When YInSc₄N₆ (C2/m) is calculated with PET-OMat-S (machine-learned potential), the average volume per atom is 12.3 Å3/atom. We ran PET-MAD-S 1.6 (machine-learned potential) on InBPAs (Pmm2) and found that its average volume per atom is 18.9 Å3/atom. When CuAuZr₄ (Cmmm) is calculated with vdW-DF3-opt2, the average volume per atom is 20.0 Å3/atom. When Zn₂SeTe (P3m1) is calculated with Stillinger-Weber (force field), the average volume per atom is 25.6 Å3/atom. When IrLiTe₂ (P3̄m1) is calculated with r2SCANh, the average volume per atom is 21.9 Å3/atom. We ran r²SCAN on rubidium hexachloroplumbate(IV) (Fm3̄m) and found that its average volume per atom is 30.3 Å3/atom. Experiment gives it a volume of 29.46 Å³/atom (diffraction). When Ge5S4Te (R-3m) is calculated with HISS, the average volume per atom is 20.9 Å3/atom. When Au4Si (I-42m) is calculated with vdW-DF3-opt1, the average volume per atom is 17.9 Å3/atom.